First-principles data

| Crystal | Space group | Case | Functional | Remark | Result | experimental value |
|---|---|---|---|---|---|---|
| C2N4Nb3Ta3 | Pm | - | PW91 | doubtful: it includes the strain energy of another functional's geometry | E_f -0.9 eV per atom | - |
| wurtzite CdSe | P63mc | (10-10) slab, 3.8 Å slab | HSE | - | EA 3.5 eV | CdSe (wurtzite, P63mc): electron affinity = 4.95 eV (300 K) |
| SnPb3O4 | I4mm | - | r2SCAN+rVV10 | - | alloy formation enthalpy from the P4/nmm parent compounds PbO and SnO -14.24 meV per atom | - |
| Mg6S2SeTe3 | P-62m | - | GGA-PBE | - | E_f -1.0 eV per atom | - |
| Pd3Ti2 | Cmcm | (001) slab, 9.1 Å slab | GGA-PBEsol | - | electronic DOS in a window of about ±0.2 eV centered on the Fermi energy 0.901 states/eV per atom | - |
| Fe2GeSi | P21 | (100) slab, 13.7 Å slab | GGA-PBE | - | mean nearest-neighbor separation 2.346 Å; z_max − z_min of the slab's atomic positions 12.62 Å; separation of the closest pair of atoms 2.306 Å | - |
| hexagonal O3W | P6/mmm | - | r²SCAN | - | atomic volume 15 Å^3/atom | volume = 14.99 Å³/atom (diffraction) |
| Mg3HgSTe3 | P3m1 | (11-20) surface, 8.9 Å film | PW91 | - | EA 3.4 eV | - |
| Ge4SSe3 | Pmc21 | free-standing 2D crystal, 2-layer slab | HSE06@PBE | - | theoretical direct gap Eg,dir 1.655 eV | - |
| BaSi4Sr | I-4m2 | (100) slab, 9.0 Å slab | LDA | - | E_vac − EF 3.2 eV | - |
| HgPt3 | Pm-3m | Ga on the Hg site (Ga_Hg), on 1 of 8 sublattice sites | MACE-MPA-0 (machine-learned potential) | - | substitution energy -2.0 eV | - |
| AsBrZr | P3m1 | free-standing 2D crystal, 2-layer slab | PBE+D3(BJ) | - | conduction-band effective mass 1.42 m₀ | - |
| H6Na2O10SSe | P1 | Hg on the Na site (Hg_Na) (site 1 of 2), on 1 of 4 sublattice sites | GGA-PBEsol | - | total spin moment ms of the cell 1 μ_B; largest local magnetic moment (spin contribution) 0.242 μ_B | - |
| HfO4Zr | P21 | (100) slab, 15.3 Å slab | PBE0@PBE | - | theoretical band gap 6.1 eV | - |
| MoW6 | C2/m | (110) slab, 13.0 Å slab | r2SCAN+SOC | - | E_vac − EF 4.6 eV | - |
| BiSbSe2Te | R3m | - | PBE+D3 | - | theoretical direct gap Eg,dir 0.544 eV | BiSbSe2Te (alloy, R-3m): band gap = 0.16 eV (300 K, onset of infrared transmittance) |